Simulation summary

* Ni3Ge0.25Ga0.75 in Pm-3m, random alloy: r2SCAN volume 11.1 Å³ per atom
* monoclinic SrNb2O6: r2SCAN volume 13.3 Å³ per atom [experiment: volume = 13.18 Å³/atom (diffraction)]
* As1 N1 V3 in Cmcm: r2SCAN volume 12.1 Å³ per atom
* scheelite-type ZrSiO4: r2SCAN volume 9.9 Å³ per atom [experiment: volume = 9.81 Å³/atom (diffraction)]
* Sc6 Se1 Te2 in C2/m: r2SCAN volume 22.8 Å³ per atom
* C14H9F3N3 in P-1: r²SCAN+rVV10 volume 10.1 Å³ per atom
* Ge0.625V0.375O2 in P42/mnm, disordered solid solution: r²SCAN+U volume 9.5 Å³ per atom
* Y5Si0.75Sn2.25 in P63/mcm, disordered solid solution: r2SCAN volume 27.7 Å³ per atom
* Cl5 Li2 Pd1 in Cmcm: r²SCAN+rVV10 volume 21.4 Å³ per atom
* Ni2Si0.75Ge0.25O4 in Fd-3m, disordered solid solution: r²SCAN+U volume 9.5 Å³ per atom
* NbSe5 in Cmcm: r²SCAN+rVV10 volume 24.9 Å³ per atom
* Ca3Al3SbSi2O14 in P321: r2SCAN volume 11.9 Å³ per atom
* Cl8 In2 Np1 Sr1 in P2/m: r²SCAN+rVV10 volume 27.3 Å³ per atom
* Gd0.5La1.5O3 in Ia-3, disordered solid solution: r2SCAN volume 17.7 Å³ per atom
* Lu0.5Ti0.5B2 in P6/mmm, disordered solid solution: r2SCAN volume 9.8 Å³ per atom
* Sn0.75Pb0.25O in P4/nmm, disordered solid solution: r²SCAN+rVV10 volume 17.9 Å³ per atom
* YNiBi0.257Sb0.743 in F-43m, disordered solid solution: r2SCAN volume 21.4 Å³ per atom
* Cr0.375Si0.625Se2 in P21/c, disordered solid solution: r²SCAN+rVV10 volume 26.9 Å³ per atom
* Co2Fe0.5Zr0.5Al in Fm-3m, disordered solid solution: r2SCAN volume 12.6 Å³ per atom
* Ca2 Nb1 O6 Ti1 in P21/m: r2SCAN volume 11.7 Å³ per atom
* La1.5Gd0.5CuO4 in I4/mmm, disordered solid solution: r2SCAN volume 14.0 Å³ per atom
* ZnSb0.5Ta1.5O6 in P42/mnm, disordered solid solution: r2SCAN volume 11.4 Å³ per atom
* Sr3V0.75Ti1.25O7 in I4/mmm, random alloy: r²SCAN+U volume 12.8 Å³ per atom
* Mo0.881W0.119S2 in P63/mmc, disordered solid solution: r²SCAN+rVV10 volume 18.1 Å³ per atom
* Ca1 O12 Pd3 V4 in R-3: r²SCAN+U volume 10.2 Å³ per atom [experiment: Ca1 O12 Pd3 V4 (Im-3): volume = 10.14 Å³/atom (300 K, diffraction)]
* Co1 P3 Si3 in P21: r2SCAN volume 15.3 Å³ per atom
* Ge1 S2 in I-42d: r2SCAN volume 24.2 Å³ per atom [experiment: volume = 22.88 Å³/atom (diffraction)]
* Ba3Ir in Cmmm: r²SCAN+rVV10 volume 48.7 Å³ per atom
* CuMo0.25W0.75O4 in P-1, disordered solid solution: r2SCAN volume 11.1 Å³ per atom
* Co0.267Al0.733P in F-43m, disordered solid solution: r2SCAN (remark: Its Co was calculated without spin, though such an ion may have a moment. In our three tests the state with spin was the lower, so these values may be a wrong state's) volume 19.0 Å³ per atom
* Ba1 Ca1 Ni3 in P3m1: r²SCAN+rVV10 volume 24.5 Å³ per atom
* Co1.5Mo0.5B in I4/mcm, disordered solid solution: r2SCAN volume 9.6 Å³ per atom